Simulation summary

formula	symmetry	case	functional	result	expt.
hexagonal K-Ag compound K2Ag(0001) slab	P63/mmc	-	r2SCAN+rVV10	surface energy σ 0.15 J/m2	-
wurtzite CdSe	P63mc	-	r2SCAN+rVV10	enthalpy of formation -0.73 eV atom⁻¹	formation enthalpy = -136 kJ/mol, or -0.7048 eV/atom
orthorhombic niobium tungsten oxide (Nb2WO8)	Pmn21	-	r²SCAN	D_calc 5.36 g/cc; signed distance to the hull of all other phases (positive above) 7 meV atom⁻¹; cohesive energy per atom 6.64 eV atom⁻¹	-
1T-rhodium ditelluride	-	-	r2SCAN+rVV10	shear modulus of elasticity 22 GPa; Young's modulus E 59 GPa	-
K2CuAlP2	P-4m2	-	r2SCAN+rVV10	E_exf 18.3 meV Å⁻²; exfoliation energy excluding the vdW contribution 8.6 meV Å⁻²	-
cubic Be7C2N2	Fd-3m	hydrogen at an interstitial site (H_i)	r2SCAN, against HSE06's band edges	donor depth below Ec 0.37 eV; acceptor level position above Ev 1.94 eV; depth of the defect's deepest level from the nearer band edge 0.37 eV; defect formation energy of interstitial hydrogen in the +1 charge state for EF at the top of the valence band 1.09 eV	-
HoScRe3Os	P63mc	(20-21) surface	r²SCAN	surface energy σ 2.59 J/m2	-
orthorhombic Ba2PO4I	Pbcm	-	HSE	calculated VBM–CBM gap 5.29 eV	-
triclinic lead hafnium oxide (PbHf7O16)	P1	-	r²SCAN	V/N 11.3 A^3/atom	-
orthorhombic Ba4AsTe2Br	Cmmm	-	r2SCAN+rVV10	V/N 41.1 A^3/atom	-
orthorhombic ZnLaCaBaO4F	Fmmm	-	PBE0	V/N 14.6 A^3/atom	-
triclinic lanthanum ruthenium iodide (La6RuI10)	P-1	-	r2SCAN+rVV10	D_calc 5.11 g/cc; signed distance to the hull of all other phases (positive above) 17 meV atom⁻¹; cohesive energy per atom 4.23 eV atom⁻¹	-
rhombohedral Pd4Rh3Ti6GeAs6	R3	-	r²SCAN	B0 140 GPa	-
monoclinic Mg9CaSi10As20	C2	-	r²SCAN	magnetic moment 0.00 μB per atom	-
tetragonal V-Ni-Ru compound V5Ni2Ru	P-4m2	-	r²SCAN	calculated VBM–CBM gap 0.00 eV	-
Lu3V7SbSiO24	P1	-	HSE	enthalpy of formation -2.65 eV atom⁻¹	-
tetragonal terbium yttrium arsenide (TbYAs2)	P4/mmm	(1 1 0) facet	r2SCAN+rVV10	work function Φ 4.06 eV	-
defect chalcopyrite zinc aluminum selenide	-	-	r2SCAN+rVV10	calculated smallest direct band-gap energy Eg,dir 2.89 eV	band gap = 3.52 eV (13 K, optical energy gap)
Li3Zn4VS8	P-4	(001) surface	r²SCAN	surface energy σ 0.44 J/m2	-
triclinic Si3O11P2(0 1 0) slab	P1	-	r2SCAN+rVV10	surface energy σ 1.32 J/m2	-
orthorhombic barium hafnium titanium nitride (BaHfTi3N5)	Cmcm	(0 1 0) facet	r²SCAN	surface energy σ 0.52 J/m2	-
orthorhombic nickel platinum germanide (NiPtGe2)	Pmn21	(0 1 2) facet, ISPIN = 1	r²SCAN	surface energy σ 1.32 J/m2	-
TiRhSi	Pnma	-	r²SCAN	enthalpy of formation -1.03 eV atom⁻¹	-
monoclinic calcium iron gallium oxide (Ca2FeGaO6)	P21/c	-	r2SCAN+U	V/N 10.6 A^3/atom	-